DFT results

* iridarsenite (IrAs2) [P21/c]: SevenNet-0 (machine-learned potential) cell volume per atom 18 A^3/atom [expt.: volume = 17.34 Å³/atom (diffraction)]
* Bi2As2Se3Te3 [Cm, no. 8]: PET-OMat-S+D3(BJ) (machine-learned potential) cell volume per atom 28 A^3/atom
* Al2SbAs [P-4m2]: PET-OMAD-S (machine-learned potential) cell volume per atom 26 A^3/atom
* chalcopyrite CdGeAs2: MACE-MPA-0 (machine-learned potential) cell volume per atom 26 A^3/atom
* MnFeCoNi [Pmm2]: GGA-PBEsol cell volume per atom 10 A^3/atom
* tetragonal scheelite BiVO4: MACE-MPA-0+D3(BJ) (machine-learned potential) cell volume per atom 13 A^3/atom [expt.: BiVO4 (Pbcn): volume = 13.51 Å³/atom (diffraction)]
* Cu2ZnSnSeS3 [P1]: rev-vdW-DF2 cell volume per atom 21 A^3/atom
* Ag [Cmcm, no. 63]: GGA-PBEsol cell volume per atom 17 A^3/atom [expt.: Ag (Fm-3m): volume = 17.06 Å³/atom (diffraction)]
* δ-Ni2Al3: GGA-PBEsol cell volume per atom 13 A^3/atom
* InGa3P2As2 [Pm, no. 6]: GFN1-xTB (tight binding) cell volume per atom 24 A^3/atom
* Lu2AlGaO6 [R3, no. 146]: GGA-PBE cell volume per atom 11 A^3/atom
* Ca2MgCdSi4O12 [C2, no. 5]: LDA cell volume per atom 11 A^3/atom
* KRbAl2Ge2O8 [P3]: GGA-PBE cell volume per atom 16 A^3/atom
* ScIn2GaO6 [P-6m2, no. 187]: SevenNet-l3i5 (machine-learned potential) cell volume per atom 13 A^3/atom
* Ti4N4Cl3Br [Fmm2, no. 42]: PBE+D3(BJ) cell volume per atom 17 A^3/atom
* AlGa3O6 [Cm]: WC cell volume per atom 10 A^3/atom
* Sn4Ge2PbSi [Pm, no. 6]: PET-OMAD-S (machine-learned potential) cell volume per atom 30 A^3/atom
* NbSn2 [Fddd]: GGA-PBE cell volume per atom 23 A^3/atom [expt.: volume = 22.19 Å³/atom (diffraction)]
* NiCuAl2 [Imm2]: GGA-PBEsol cell volume per atom 13 A^3/atom
* rock-salt NaBr [Fm-3m]: PET-MAD-S 1.6 (machine-learned potential) cell volume per atom 26 A^3/atom [expt.: volume = 26.65 Å³/atom (305 K, diffraction)]
* ordered Ge0.75Sn0.25 [Pmn21, no. 31]: GFN1-xTB (tight binding) cell volume per atom 26 A^3/atom
* MnFeAl2Sn2 [P-4m2, no. 115]: GGA-PBEsol cell volume per atom 17 A^3/atom
* MnAu4 [I4/m]: PET-OMat-S (machine-learned potential) cell volume per atom 17 A^3/atom
* CuAuSn [I4/mmm, no. 139]: LDA cell volume per atom 17 A^3/atom
* In4BP5 [Cm, no. 8]: GFN1-xTB (tight binding) cell volume per atom 23 A^3/atom
* K2Au2GeSe4 [Fddd, no. 70]: PET-MAD-S 1.6 (machine-learned potential) cell volume per atom 29 A^3/atom
* PtSeTe [P-3m1, no. 164]: PET-OMAD-S (machine-learned potential) cell volume per atom 22 A^3/atom
* ZnCd3TeSe2S [Cm, no. 8]: Stillinger-Weber (force field) cell volume per atom 27 A^3/atom
* NiSi [Pmmn, no. 59]: GGA-PBEsol cell volume per atom 11 A^3/atom [expt.: NiSi (Pnma): volume = 12.10 Å³/atom (diffraction)]
* ordered AlAs0.6Sb0.4 [C2, no. 5]: GGA-PBE cell volume per atom 26 A^3/atom
* Au [Im-3m, no. 229]: EAM (force field) cell volume per atom 17 A^3/atom [expt.: Au (Fm-3m): volume = 16.88 Å³/atom (293 K, diffraction)]
* CdAl5 [P2/m, no. 10]: GGA-PBE cell volume per atom 18 A^3/atom